[r2SCAN+U] CuCrO2 (space group R-3m) (remark: without scattering by spins): lattice thermal conductivity along the a axis at 300 K from the Boltzmann transport equation with r2SCAN+U = 62.26 W/m·K, κ_lat,b (300 K, BTE, r²SCAN+U) = 62.26 W/m·K, lattice thermal conductivity along the c axis at 300 K (BTE, r2SCAN+U) = 73.35 W/m·K, largest principal value of the r2SCAN+U BTE lattice thermal conductivity tensor at 300 K = 73.35 W/m·K, average lattice thermal conductivity of the isotopically pure crystal at 300 K (BTE, r2SCAN+U) = 68.13 W/m·K; vs expt.: thermal conductivity 5.5 W/(m K) (polycrystal, 300 K)
[DFT-HSE06] sodium disilicate (space group Ccc2): V/N = 13.8 Å³/atom; vs expt.: Na2Si2O5 (P21/c): volume 13.09 Å³/atom (diffraction)
[r2SCAN+rVV10] Bi2In2Sr (space group P63/mmc): V/N = 35.6 Å³/atom
[DFT-r2SCAN] Er6GaNi2 (space group Immm): mass density = 9.40 g/cm³, electronic density of states at the Fermi level N(E_F) = 0.77 per eV per atom
[r2SCAN+rVV10, harmonic] Tb5SnTe5 (space group Cm), element: Te: 1D u_rms(Te) at 298 K (r2SCAN+rVV10) = 0.0953 Å
[r2SCAN+rVV10, from the Fermi surface] InSe4Zr2 (space group P2/m): mean plasma frequency = 2.78 eV
[DFT-HSE06] AlCrO3 (space group R-3), temperature: 300: four-phonon scattering rate normalized to the total rate for heat-carrying phonons at 300 K (BTE at the HSE06 level) = 2.1 %, Λ_50 at 300 K (phonon BTE, HSE06) = 74.4 nm
[DFT-r2SCAN] titanium(III) oxyfluoride (space group P42/m): V/N = 11.4 Å³/atom
[DFT-r2SCAN] FeMn3 (space group Pmmm): magnetic moment per atom = 1.39 Bohr magnetons per atom
[DFT-r2SCAN] half-Heusler CuMgSb: mass density = 5.89 g/cm³, E_compound − E_competing phases = -52 meV/atom, energy of cohesion = 3.05 eV per atom, electronic density of states at the Fermi level N(E_F) = 0.11 per eV per atom
[Boltzmann equation in r2SCAN+rVV10, with Mg's mass set to 65.4] MgBeTe2 (space group I-42d), temperature: 300, mass of: Mg, mass: 65.4: coherence fraction κ_C/(κ_P + κ_C) at 300 K from r2SCAN BTE calculations with one element's mass modified = 1.04 %, four-phonon contribution to the total scattering rate of heat-carrying phonons at 300 K with one element's mass modified (BTE, r2SCAN) = 8.5 %, mean free path above which phonons carry half of the heat at 300 K (Boltzmann transport equation, r²SCAN, altered mass for one element) = 132.0 nm, a-axis lattice thermal conductivity κ_lat at 300 K with mass substitution on one element (r2SCAN, phonon BTE) = 10.27 W/m·K, b-axis lattice thermal conductivity at 300 K (BTE, r2SCAN) with the atomic mass of one element changed = 10.27 W/m·K, phonon thermal conductivity in the c direction at 300 K from the BTE with r2SCAN force constants and one element assigned a different mass = 8.85 W/m·K
[DFT-HSE06] Bi2MnSe4 (space group C2/m): theoretical E_g (direct) = 1.74 eV, theoretical electronic band gap E_g with SOC included = 1.01 eV
[Meep, on r2SCAN with the gap of HSE06] cobalt(II) chromate (space group Cmcm): wire-grid ER (365 nm) = 12.4 dB, TM transmittance of the wire grid at 365 nm = 76 %
[r2SCAN+D4] As8S3 (space group R-3m): bulk modulus B = 31 GPa
[DFT-r2SCAN] AsGePZn (space group I212121), (001)-oriented surface: surface energy σ = 0.83 J/m2
[strained cells' stresses (r2SCAN+rVV10)] AgHfRbTe3 (space group P21/m): longitudinal elastic constant supplied to AMSET = 46 GPa
[DFT-r2SCAN] diamond cubic Si (space group Fd-3m): theoretical band gap = 0.78 eV; vs expt.: band gap 1.11 eV (300 K)
[DFT-r2SCAN] Si4Zr5 (space group P41212): bulk modulus B = 140 GPa
[r2SCANh] spinel ZnIn2O4 (space group Fd-3m): E_f = -1.77 eV per atom
[G₀W₀@r2SCAN] InScTe3 (space group Cmc21), start: r²SCAN: min. E_g^dir (G0W0, r2SCAN start) = 1.57 eV, lowest direct bandgap relative to the fundamental bandgap (one-shot GW from r2SCAN) = 0.09 eV
[r2SCAN, for the best-conducting or the mean polarisation] Nb5Ti (space group Cmmm) (remark: above a zero of ε1 at 2.25 eV that is too damped to count): lowest plasmon energy (best-conducting or mean polarization) = 10.57 eV
[DFT-r2SCAN] Cu2S2Se2SiZn (space group C2), (11-1)-oriented surface: surface energy σ = 0.45 J/m2
[HSE06+D3] chalcopyrite AsGa2Sb: theoretical E_g (direct) = 1.28 eV, theoretical electronic band gap E_g with SOC included = 1.11 eV, mass density = 5.65 g/cm³, E_compound − E_competing phases = 17 meV/atom; vs expt.: GaAs0.5Sb0.5 (alloy, F-43m): band gap 0.81 eV
[DFT-r2SCAN] gadolinium gallium garnet (space group Ia-3d): frequency of the softest optical mode at the Brillouin-zone center = 84 cm^-1